Calculated properties

When Ta2V2AuC3 [P6_3/mmc] is calculated with r2SCAN meta-GGA, the Au-site Vzz is -23.1 ×10²¹ V/m², the electric field gradient asymmetry η at the gold nucleus is 0.06, the magnitude of the Au quadrupole coupling constant is 306 MHz and the highest Au NQR frequency is 153 MHz.

We ran r2SCAN meta-GGA on the 193Ir Mössbauer spectrum of IrAg2Zn5 [I4/mmm] and found that its quadrupole splitting ΔEQ of Ir is -0.79 mm/s, its Ir-site Vzz is -5.13 ×10²¹ V/m² and its electric field gradient asymmetry η at the iridium nucleus is 0.00.

When La2MnGe4 [Amm2] is calculated with r2SCAN meta-GGA (remark: metallic, and in good metals electrons carry most of the heat), the longitudinal acoustic velocity is 4.43 km/s, the transverse acoustic velocity is 2.56 km/s, the Debye sound velocity vD is 2.84 km/s, the Debye temperature (ΘD) is 298 K and the minimum phonon thermal conductivity is 0.66 W m⁻¹ K⁻¹.

When a W-for-Ta substitution in monoclinic RbTaO3 [C2/m] (4i position, fractional coordinates 0.26, 0, 0.7) is calculated with r²SCAN with HSE06 band edges, the zero-phonon line for hole capture in charge state 0 is 3.91 eV, the Franck-Condon shift dFC for capture of a hole by a center of charge 0 is 0.96 eV, the mean phonon energy of the q → q + 1 hole-capture transition with q = 0 is 90 meV, the Huang–Rhys factor (lower bound) for hole capture in the 0 charge state is 10.6, the classical barrier ΔEb for non-radiative hole capture in the 0 charge state is 2.29 eV and the peak photon energy emitted if hole capture by the 0 charge state is radiative is 2.96 eV.

When Cu3TiO4 [C2/m] is calculated with r²SCAN+U shifted to the HSE06 gap, the theoretical absorption onset relative to the band gap is 0.18 eV, the direct-transition absorption onset at α = 10 × 10⁴ cm⁻¹ is 2.35 eV, the absorption coefficient at 589 nm from direct transitions is 0.00 per μm and the limiting efficiency of a 0.5-micrometre-thick solar cell based on the direct absorption spectrum is 14.4 %.

We ran r²SCAN + spin-orbit coupling on Bi2Ge3Te6 [R-3m] (remark: The undoped crystal's own electrons and holes change the coefficient by 10 μV/K or more up to 10¹⁸ per cm³ at 300 K, up to 10²⁰ at 600 K and up to 10²⁰ at 900 K, and the second set's often at heavier doping and lower temperature too. Those values hang on the gap, and on giving electrons and holes the same relaxation time. r2SCAN usually makes a gap too narrow. HSE06 gives these bands a gap of 0.19 eV) and found that its a-axis Seebeck coefficient αa (undoped, T = 600 K) is 100 μV/K, its a-axis Seebeck coefficient αa (undoped, T = 900 K) is 70 μV/K, its Seebeck coefficient Sc of the undoped material at room temperature is 501 μV/K, its Seebeck coefficient Sc of the undoped material at 600 K is 410 μV/K and its Seebeck coefficient Sc of the undoped material at 900 K is 299 μV/K.

When GdAuSn [P6_3mc] is calculated with r2SCAN meta-GGA, the magnitude of the Au quadrupole coupling constant is 58.6 MHz and the highest Au NQR frequency is 29.3 MHz.

We ran r²SCAN + spin-orbit coupling on MgFeCo2C [C2/m] and found that its orbital contribution to the Fe magnetic moment with spins oriented along [0.16 0 1] is 0.076 μ_B, its orbital contribution to the Co magnetic moment with spins oriented along [0.16 0 1] is 0.054 μ_B, its orbital contribution to the Fe magnetic moment with spins oriented along [1 0 −0.24] is 0.043 μ_B and its orbital contribution to the Co magnetic moment with spins oriented along [1 0 −0.24] is 0.061 μ_B.

When Mg2In2Te5 [P-3m1] is calculated with r²SCAN+rVV10 and r²SCAN, the m* (hole polaron) is 1.7 mₑ.

When a vanadium-for-Mg substitution in norsethite BaMg(CO3)2 [R-3c] (at the defect's most favorable μ limit) is calculated with r²SCAN with HSE06 band edges, the ΔEf(q = -3) with the Fermi energy at the VBM is 18.65 eV.

When a pair made of a P-for-Ge substitution and interstitial H in hexagonal GeO2 is calculated with r2SCAN meta-GGA (remark: the host may rearrange around P_Ge–H_i(0)), the metastable trap level Et − Ev (+/0) is 2.62 eV.

When Cu3Mg(OH)6Cl2 [P-3m1] (temperature: 300 K) is calculated with r²SCAN+rVV10, the % of heat-carrying phonon scattering from 4ph processes is 11 and the percentage of lattice thermal conductivity from wave-like tunnelling is 5.

When MnRhCu2 [P4/mmm] is calculated with r²SCAN + spin-orbit coupling, the Mn orbital moment for magnetization along the c axis is 0.024 μ_B, the Mn orbital moment for magnetization along the a axis is 0.015 μ_B and the Rh orbital moment for magnetization along the a axis is -0.008 μ_B.

We ran r²SCAN with HSE06 band edges on La on Ca's site in Ca2TiSnSi2O10 [P-1] (in the growth that favours it most) (remark: further charges may be stable) and found that its ΔEf(q = 0) with the Fermi energy at the VBM is 0.72 eV.

We ran r2SCAN meta-GGA on NiIrCuGa [Pmmm] and found that its magnitude of the Ir quadrupole coupling constant is 344 MHz and its highest Ir NQR frequency is 178 MHz.

We ran r2SCAN meta-GGA on Y4Ni3Ir [Pmm2] and found that its Ir-site Vzz is 16.1 ×10²¹ V/m², its electric field gradient asymmetry η at the iridium nucleus is 0.13, its magnitude of the Ir quadrupole coupling constant is 318 MHz and its highest Ir NQR frequency is 159 MHz.

We ran HSE06 + spin-orbit coupling on holes in NH4CsF2 [Pnma] (remark: The holes are so heavy that they may hop rather than move in bands, which the calculation assumes) and found that its maximum PF/τ at 600 K is 9.7 ×10¹⁰ W/(m K² s) and its maximum PF/τ at 900 K is 9.9 ×10¹⁰ W/(m K² s).

We ran HSE06 + spin-orbit coupling on ZnGeAsP [R3m] and found that its undoped conductivity σ divided by scattering time τ at room temperature is 0.66 ×10¹⁸ per Ω m s, its undoped conductivity σ divided by scattering time τ at 600 K is 2.0 ×10¹⁸ per Ω m s and its undoped conductivity σ divided by scattering time τ at 900 K is 4.2 ×10¹⁸ per Ω m s.

When K6OBr3 [R-3c] is calculated with r²SCAN+rVV10, the K-site Vzz is -3.61 ×10²¹ V/m², the electric field gradient asymmetry η at the potassium nucleus is 0.09, the magnitude of the K quadrupole coupling constant is 5.27 MHz, the highest K NQR frequency is 2.64 MHz, the O-site Vzz is 0.184 ×10²¹ V/m² and the electric field gradient asymmetry η at the oxygen nucleus is 0.00.

When PuSb [P4/mmm] is calculated with r²SCAN+rVV10, the m(Pu) is 5.35 μ_B and the m(Sb) is -0.13 μ_B. In experiments on PuSb (Fm-3m), the ordered moment is 0.75 μB (single crystal, for Pu, neutron diffraction).

We ran r2SCAN meta-GGA on gold-197 Mössbauer spectra of AuSbAs [P2_13] and found that its quadrupole splitting ΔEQ of Au is 0.00 mm/s, its Au-site Vzz is -0.033 ×10²¹ V/m² and its electric field gradient asymmetry η at the gold nucleus is 0.00.

When Mg3TaIr4 [P4/mmm] is calculated with r2SCAN meta-GGA, the Ir-site Vzz is -3.03 ×10²¹ V/m² and the electric field gradient asymmetry η at the iridium nucleus is 0.45.

We ran r²SCAN + spin-orbit coupling on holes in CdIn4P4Se [R3m] (remark: The undoped crystal's own electrons and holes change the coefficient by 10 μV/K or more up to 10¹⁸ per cm³ at 900 K, and the second set's often at heavier doping and lower temperature too. Those values hang on the gap, and on giving electrons and holes the same relaxation time. r2SCAN usually makes a gap too narrow. HSE06 gives these bands a gap of 1.24 eV) and found that its max. power factor/τ (Seebeck magnitude ≥ 100 μV/K, T = 300 K) is 5.2 ×10¹⁰ W/(m K² s).

When gold-197 Mössbauer spectra of Pt2AuZn3 [P4/mmm] is calculated with r2SCAN meta-GGA, the quadrupole splitting ΔEQ of Au is 1.17 mm/s, the Au-site Vzz is 11.1 ×10²¹ V/m² and the electric field gradient asymmetry η at the gold nucleus is 0.00.

We ran r2SCAN meta-GGA on NiCo3Cr8S16 [R3m] and found that its Weiss constant θ is -194 K.

When Cs2OsO2Br4 [I4/mmm] is calculated with r²SCAN+rVV10, the Os-site Vzz is -72.8 ×10²¹ V/m² and the electric field gradient asymmetry η at the osmium nucleus is 0.00.

We ran r²SCAN+rVV10 on gold-197 Mössbauer spectra of BaYAuTe2Se [Cmcm] and found that its quadrupole splitting ΔEQ of Au is -0.57 mm/s, its Au-site Vzz is -5.19 ×10²¹ V/m² and its electric field gradient asymmetry η at the gold nucleus is 0.48.

We ran r²SCAN+rVV10 shifted to the HSE06 gap on Rb3InNp2S6 [C2/m] and found that its absorption coefficient at 589 nm from direct transitions is 3.8 per μm.

When LiFe2F6 [P4_2nm] is calculated with r²SCAN+U shifted to the HSE06 gap, the direct-transition absorption onset at α = 10 × 10⁴ cm⁻¹ is 3.55 eV.

We ran r²SCAN with HSE06 band edges on a Gd-for-Zr substitution in HfZrO4 [P-1] (remark: 4f levels left out) and found that its trap level Et − Ev (0/−) is 0.77 eV and its trap depth Ec − Et (0/−) is 4.61 eV.

When Hf4FeCo2 [R-3m] is calculated with r²SCAN + spin-orbit coupling, the MAE per unit volume is 0.16 MJ/m³ and the MCA energy is 0.040 meV per magnetic atom.

When gold-197 Mössbauer spectra of Rb6AuI5 [C2/m] is calculated with r²SCAN+rVV10, the quadrupole splitting ΔEQ of Au is 0.02 mm/s, the Au-site Vzz is 0.164 ×10²¹ V/m² and the electric field gradient asymmetry η at the gold nucleus is 0.84.